Computed values

DFT (PBE) run on hafnium tin oxide HfSnO4 [Cmmm], uniaxial [001] strain of -1% finished: lowest optical phonon at the zone centre (negative if imaginary) = 118.5 cm⁻¹
PBE+D3 run on double perovskite Cs2AgInBr6 [Fm-3m] (remark: without LO-TO splitting) finished: highest zone-center phonon frequency = 163 cm⁻¹
DFT (PBEsol) run on lead chloride PbCl2 [Fm-3m] finished: lattice constant a = 6.925 Å, density = 5.562 g/cm³, mean distance to the nearest neighbour = 2.999 Å, shortest distance from Pb to its first shell of neighbours = 2.999 Å, longest distance from Pb to its first shell of neighbours = 2.999 Å [lab value: PbCl2 (cotunnite, Pnma): density 5.8 g/cm³ (specific gravity)]
SevenNet-0 (machine-learned potential) run on hafnium cobalt nickel silicide HfCoNiSi2 [F222], ordered, space group F222 finished: bulk modulus = 176 GPa
DFT-LDA run on CsI [Fm-3m] finished: volume = 52.1 Å³ per atom [lab value: CsI (Pm-3m): volume 47.62 Å³/atom (diffraction)]
DFT (PBE) run on TaVO5 [Cm], +3% uniaxial strain along [100] finished: hole mass (harmonic mean over directions) = 2.460 m_e
DFT (PBEsol) run on ruthenium cobalt platinum silicide RuCoPtSi6 [Imm2] finished: density of states within about 0.2 eV of the Fermi level = 0.371 states/eV per atom
LAK run on Zn2MgS2Se [P3m1], at 3 GPa finished: computed smallest direct gap = 2.865 eV
GW (G0W0@PBE) run on magnesium zinc oxide Mg2ZnO3 [P-3m1], uniaxial [0001] strain of +1% finished: computed smallest direct gap = 4.859 eV
DFT (PBE) run on Sb2S3, nanosheet finished: lattice constant a = 3.816 Å, lattice constant b = 14.68 Å, mean distance to the nearest neighbour = 2.498 Å, height between the outermost atoms = 6.746 Å, shortest distance from Sb to its first shell of neighbours = 2.469 Å, longest distance from Sb to its first shell of neighbours = 2.859 Å
DFT (PBEsol) run on ordered InGa0.5Al0.5O3 [Cm], under biaxial strain of -2% in the (001) plane finished: energy relative to the unstrained cell = 7.117 meV/atom, mean in-plane stress, positive in tension = -4.689 GPa
LAK run on TiSi2O6 [C2], uniaxial [010] strain of -1% finished: volume = 14.1 Å³ per atom